When scheelite-type LaAsO4 is calculated with r2SCAN meta-GGA (remark: without LO-TO splitting), the highest zone-center phonon is 830 cm-1.
We ran r2SCAN meta-GGA on the hafnium zirconium rhodium antimonide HfZrRh2Sb2 in R3m, #160 (remark: without LO-TO splitting) and found that its highest zone-center phonon is 216 cm-1.
We ran r²SCAN+rVV10 on tetragonal TlInSe2 (remark: without LO-TO splitting) and found that its highest zone-center phonon is 235 cm-1.
We ran r2SCAN meta-GGA on AgSnSbS4 in Imma, #74 (remark: has imaginary modes; without LO-TO splitting) and found that its highest zone-center phonon is 311 cm-1.
When HfGeTe4 in Cmc21, #36 is calculated with r²SCAN+rVV10 (remark: without LO-TO splitting), the highest zone-center phonon is 229 cm-1. Measurements on HfGeTe4 (Cmc21) find a highest zone-centre phonon of 229.3 cm⁻¹ (single crystal, polarized Raman).
We ran r²SCAN+rVV10 on anti-PbCl2-type Rb2S (remark: without LO-TO splitting) and found that its highest zone-center phonon is 200 cm-1.
When the strontium iron niobium oxide Sr3Fe2NbO9 in P-3m1, #164 is calculated with r²SCAN+U (remark: has imaginary modes; without LO-TO splitting), the highest zone-center phonon is 835 cm-1.
We ran r²SCAN+U on the strontium iron niobium oxide Sr4FeNbO8 in Cmmm, #65 (remark: without LO-TO splitting) and found that its highest zone-center phonon is 835 cm-1.
We ran r²SCAN+rVV10 on monoclinic K2SnCl6 (remark: without LO-TO splitting) and found that its highest zone-center phonon is 316 cm-1. As measured, K2SnCl6 (Fm-3m) has a highest zone-centre phonon of 322 cm⁻¹ (powder, Raman spectroscopy).
We ran r²SCAN+U on NiCr2GeO6 in R3, #146 (remark: without LO-TO splitting) and found that its highest zone-center phonon is 686 cm-1.
We ran r2SCAN meta-GGA on the copper magnesium fluoride CuMgF6 in R-3, #148 (remark: without LO-TO splitting) and found that its highest zone-center phonon is 582 cm-1.
When C5H9N2O8Y in C2221, #20 is calculated with r²SCAN+rVV10 (remark: without LO-TO splitting), the highest zone-center phonon is 3463 cm-1.
When the magnesium zinc platinum oxide MgZnPtO4 in Imma, #74 is calculated with r2SCAN meta-GGA (remark: without LO-TO splitting), the highest zone-center phonon is 649 cm-1.
When La2(HPO3)3·2H2O in P-1 is calculated with r2SCAN meta-GGA (remark: without LO-TO splitting), the highest zone-center phonon is 3780 cm-1.
We ran r²SCAN+rVV10 on Ca3Bi2 intermetallic in P-3m1, #164 (remark: without LO-TO splitting) and found that its highest zone-center phonon is 186 cm-1.
We ran r2SCAN meta-GGA on the calcium lanthanum tantalum nitride Ca2LaTaN4 in Pmn21, #31 (remark: without LO-TO splitting) and found that its highest zone-center phonon is 798 cm-1.